Ge₂ZrTiO₈ [P2, #3], -0.75% (001) biaxial strain by r²SCAN → V/N 11.6 Å3/atom
silicon [Ia3̄, #206], pressure: 1.5 GPa by GGA-PBE → V/N 18.1 Å3/atom [experiment: Si (Ia-3) at ambient pressure: volume = 18.26 Å³/atom (diffraction)]
D023 ZrAl3 [I4/mmm], at 5 GPa by GGA-PBEsol → V/N 16.4 Å3/atom [experiment: ZrAl3 (I4/mmm) at ambient pressure: volume = 17.26 Å³/atom (diffraction)]
B1 titanium carbide, pressure: 4 GPa by PET-OMat-S (machine-learned potential) → V/N 10.0 Å3/atom [experiment: TiC (Fm-3m) at ambient pressure: volume = 10.13 Å³/atom (diffraction)]
Ga₂Al₃AsSb₄ [Imm2, #44] by PBE+D3 → V/N 28.4 Å3/atom
TeMoSe₆ [Pmm2, #25] by GGA-PBE → V/N 35.5 Å3/atom
B2 NiSi [Pm-3m] by GGA-PBEsol → V/N 11.0 Å3/atom [experiment: NiSi (Pnma): volume = 12.09 Å³/atom (diffraction)]
BaY₂MnO₅ [Immm, #71], uniaxial strain ∥ [100]: +0.8% by GGA-PBEsol → V/N 13.7 Å3/atom
LaAu [Cmcm, #63] by r²SCAN → V/N 27.7 Å3/atom
CrZrF6 [Fm-3m] by GGA-PBE → V/N 17.5 Å3/atom
InSb [R-3m], at 2 GPa by PBEsol+D3(BJ) → V/N 24.2 Å3/atom [experiment: InSb (F-43m) at ambient pressure: volume = 33.98 Å³/atom (diffraction)]
Ga₆NP₅ [C222, #21], -1.2% (001) biaxial strain by PET-OMat-S (machine-learned potential) → V/N 18.8 Å3/atom